Computed values

Within PET-MAD-S 1.6+D3(BJ) (machine-learned potential), In8TeSSe6 in Cm, monoclinic (-1.6% equibiaxial strain in (100)) is found to have a strain energy of 3.959 meV per atom and a mean in-plane stress σ∥ (positive = tensile) of -1.403 GPa. Within PBE, HfNiGe in F-43m (-2% biaxial strain in the (001) plane) (remark: without LO-TO splitting) is found to have a maximum zone-center phonon frequency (no LO-TO splitting) of 252 cm-1. Within PBE, NbBiBa2O6 in P4/mmm, tetragonal is found to have a bulk modulus B of 110 GPa. Within SevenNet-0+D3(BJ) (machine-learned potential), lithium indium oxide in P4/nmm, tetragonal is found to have a G_VRH of 35.89 GPa, an E_VRH of 96.89 GPa, a stiffness matrix element C11 of 154.3 GPa, a stiffness matrix element C12 of 58.83 GPa, a stiffness matrix element C13 of 84.60 GPa and a stiffness matrix element C33 of 236.2 GPa. Ni2PtCo in Pmmm, orthorhombic was studied in SevenNet-l3i5 (machine-learned potential), where its G_VRH equals 79.02 GPa, its E_VRH equals 212.6 GPa, its Hill-averaged Poisson ratio equals 0.345, its longitudinal wave velocity of the polycrystalline aggregate equals 5.143 km s⁻¹, its vt (polycrystal) equals 2.501 km s⁻¹ and its θD from elastic constants equals 363.4 K. CuTaBr2F in P2/m, monoclinic (keeping the VCuBr2F lattice) was studied in PBEsol (remark: doubtful: a missing or small moment may come from starting with too little spin, or none), where its density of electronic states g(E) within roughly 0.2 eV on either side of the Fermi level equals 0.885 states/eV per atom. Within LDA, B2NAs in C2/m, monoclinic (remark: doubtful: the cells may differ in a second way, such as a distortion that only some of them made, so their differences needn't come from the stated change) is found to have a density of electronic states g(E) within roughly 0.2 eV on either side of the Fermi level of 0.143 states/eV per atom. Within LDA, Al5Co in R-3c, rhombohedral is found to have a bulk modulus B of 125 GPa. coccinite (mercuric iodide) was studied in PBE+D3(BJ) (remark: without LO-TO splitting), where its maximum zone-center phonon frequency (no LO-TO splitting) equals 131 cm-1. Experimentally, it has a highest zone-centre phonon of 144 cm⁻¹ (red, single crystal, B1g mode; some weaker modes not observed, Raman). TiNb2HfC4 in C2/m, monoclinic (-1.5% equibiaxial strain in (100)) was studied in r2SCAN, where its longest Ti bond length in the first coordination shell equals 2.209 Å and its ε⊥ (normal to the (100) plane) equals 0.907 %. Within PBEsol, ruthenium monosilicide in F-43m, cubic is found to have an E − E(P213) of 1070 meV per atom. Within r2SCAN+D3(BJ), tetradymite-type Sb2SeTe2 in R-3m, rhombohedral is found to have a theoretical band gap Eg of 0.0 eV. Measurements on it find a band gap of 0.34 eV (296 K, optical transmission). Within WC, CoCu2Al in P2/m is found to have a density of electronic states g(E) within roughly 0.2 eV on either side of the Fermi level of 0.569 states/eV per atom and a Fermi velocity averaged over the Fermi surface of 3.788 10⁵ m/s. Ga2InSc3N6 in P3m1, trigonal was studied in r2SCAN, where its cell volume per atom equals 14 Å³ per atom. Within WC, L10 ZnNi (uniaxial ε_[110] = +1%, ε⊥ = 0) is found to have a theoretical band gap Eg of 0.0 eV. ordered Zr0.5Ti0.5S2 in Pmmn, orthorhombic was studied in AM05 (remark: doubtful: it includes the strain energy of another functional's geometry), where its E_form equals -1.2 eV atom⁻¹. AuPt in P-6m2, hexagonal (-0.5% [0001] uniaxial strain) was studied in EAM (force field), where its strain energy equals 0.212 meV per atom and its stress along the uniaxial loading direction (positive for tension) equals -0.845 GPa. Within PBE+D3(BJ), 1T-hafnium diselenide (-2% equibiaxial strain in (0001)) is found to have a strain energy of 9.833 meV per atom and a mean in-plane stress σ∥ (positive = tensile) of -2.953 GPa. Within LDA, a 2D sheet of GeTaVS6 (remark: doubtful: the gap is so narrow that the bands may be inverted) is found to have a CBM effective mass of 2.98 m0. Within PBE+D3(BJ), bismuth telluride in R-3m, rhombohedral (+1.6% equibiaxial strain in (0001)) (remark: without LO-TO splitting) is found to have a maximum zone-center phonon frequency (no LO-TO splitting) of 136 cm-1. In experiments on unstrained Bi2Te3 (R-3m), the highest zone-centre phonon is 137.6 cm⁻¹ (4 K, Raman scattering). Within GW (G0W0 from PBE), rock-salt strontium sulfide in Fm-3m, cubic is found to have a theoretical band gap Eg of 4.0 eV. In the lab, SrS (Fm-3m) shows a band gap of 4.3 eV (face-centred cubic). A 2D sheet of tungsten disulfide (isotropic in-plane strain of +1%) was studied in HSE06, where its theoretical smallest direct gap equals 2.263 eV. CaMg2As2 in P-3m1 (+1.6% biaxial strain in the (0001) plane) was studied in PBE+D4 (remark: doubtful: the cell isn't fully relaxed), where its minimum optical phonon frequency ω_min at the Γ point (imaginary modes negative) equals 100.8 cm-1. Within AM05, rock-salt tin selenide in Fm-3m, cubic is found to have a cell volume per atom of 26 Å³ per atom. When it is measured, the volume is 27.27 Å³/atom (diffraction).